First-principles data

NbSn2PtS8 (space group P2/m, No. 10), free-standing 2D crystal, 1L
functional: DFT-LDA
remark: doubtful
density of states within about 0.2 eV of the Fermi level: 0.318 states/eV per atom

NiCu2Si (space group I-4m2, No. 119), (100) surface, t_film = 5.4 Å
functional: r2SCAN+rVV10
remark: doubtful
density of states within about 0.2 eV of the Fermi level: 0.502 states/eV per atom

NiV2S4 (space group C2/m), (010) surface, 6.3 Å film
functional: r²SCAN
surface energy: 0.67 J/m2

orthorhombic silicon disulfide, Br_{S}, 1 in every 32 substituted
functional: r2SCAN+D3(BJ)
calculated widest gap near the Fermi level: 2.389 eV
calculated gap between filled and empty levels: 0.527 eV

CSi7 (space group C2/m, No. 12), (100) surface, t_film = 11.2 Å
functional: r²SCAN
mean distance to the nearest neighbour: 2.093 Å
distance between the film's outermost nuclei: 8.145 Å
shortest distance between two atoms: 1.856 Å

Zr2N2O (space group I4/mmm, No. 139)
functional: GAM
remark: doubtful
mean electron effective mass: 0.37 m_e

MgYLuNi9 (space group R3m, No. 160)
functional: HSE
density of states within about 0.4 eV of the Fermi level: 0.267 states/eV per atom
spin polarisation near the Fermi level: 9.62 %
largest spin moment on one atom: 0.729 μB

YRh4Ge2 (space group P42/mnm, No. 136)
functional: HSE
calculated band gap: 0.00 eV

Sc2Ni3Si (space group P63/mmc, No. 194)
functional: GGA-PBEsol
density of states within about 0.4 eV of the Fermi level: 0.614 states/eV per atom

Sc12GaAl3 (space group P4/mmm, No. 123)
functional: DFT-LDA
density of states within about 0.4 eV of the Fermi level: 1.275 states/eV per atom

Mg2Y3CrS8 (space group R-3m, No. 166), V_{Mg}^{0}, 28 atoms per supercell, pure elements as reference
functional: r2SCAN+rVV10
formation energy: 5.78 eV

Zn2In2S5 (space group R3m, No. 160)
functional: vdW-DF-cx
volume: 22.3 Å³/atom
experiment: volume 22.00 Å³/atom (diffraction)

AlB3N3As (space group Pm, No. 6), O_{N} (site 3 of 3), 1 in every 12 substituted
functional: HSE12
density of states within about 0.4 eV of the Fermi level: 0.138 states/eV per atom

τ-boride Co20Al3B6, S_{B}, 1 in every 6 substituted
functional: OFR2
density of states within about 0.4 eV of the Fermi level: 0.926 states/eV per atom
spin polarisation near the Fermi level: -39.24 %
net spin moment of the cell: 16.97 μB
largest spin moment on one atom: 1.223 μB

BaN3Cl (space group P21/m, No. 11)
functional: HSE
onset of strong absorption (10 per μm): 5.858 eV
reflectance at 589 nm: 8.883 %
refractive index at 589 nm: 1.849
extinction coefficient at 589 nm: 0.000
refractive index at 193 nm: 2.648
extinction coefficient at 193 nm: 0.855

Ta3W4Mo2 (space group P-3m1), (0001) surface, 16.5 Å film
functional: SCAN+rVV10
remark: doubtful: it includes the strain energy of another functional's geometry
surface energy: 3.67 J/m2

PdCd (space group P4/mmm, No. 123), V_{Cd}^{0}, 32-atom simulation cell, Pd-rich chemical potentials
functional: TPSS
remark: doubtful: it includes the strain energy of another functional's geometry
formation energy: 1.32 eV

HfRhNiZn (space group I-4m2, No. 119)
functional: MACE-MPA-0 (machine-learned potential)
elastic constant C44: 83.90 GPa
Poisson's ratio (Hill average): 0.368
longitudinal speed of sound in a polycrystal: 4.539 km/s
transverse speed of sound in a polycrystal: 2.073 km/s
elastic Debye temperature: 283.4 K

indium vanadate-V, Ga_{V}, 1 in every 4 substituted
functional: r2SCAN+D3(BJ)
remark: doubtful
calculated widest gap near the Fermi level: 1.563 eV

CrMn2Al (space group P4/mmm, No. 123)
functional: GGA-PBEsol
lattice constant a: 2.813 Å
lattice constant c: 5.731 Å
density: 6.916 g/cm³
mean distance to the nearest neighbour: 2.422 Å
shortest distance between two atoms: 2.391 Å

Hf10Ga6C (space group P-31m, No. 162), (10-11) surface, t_film = 8.7 Å
functional: PET-OMat-S (machine-learned potential)
surface energy: 1.75 J/m2

NbSe2 (niobium diselenide) (space group Cm, No. 8), Sb_{Se} (site 2 of 2), 1 in every 24 substituted
functional: HSE06+D3(BJ)
remark: doubtful: the cells may differ in a second way, such as a distortion that only some of them made, so their differences needn't come from the stated change
density of states within about 0.4 eV of the Fermi level: 0.400 states/eV per atom

Sn3Ge4Se2Te5 (space group Cm)
functional: HSE
calculated widest gap near the Fermi level: 0.324 eV
calculated gap between filled and empty levels: 0.324 eV

Ti4AlCN2 (space group P63/mmc, No. 194)
functional: DFT-LDA
density of states within about 0.4 eV of the Fermi level: 0.426 states/eV per atom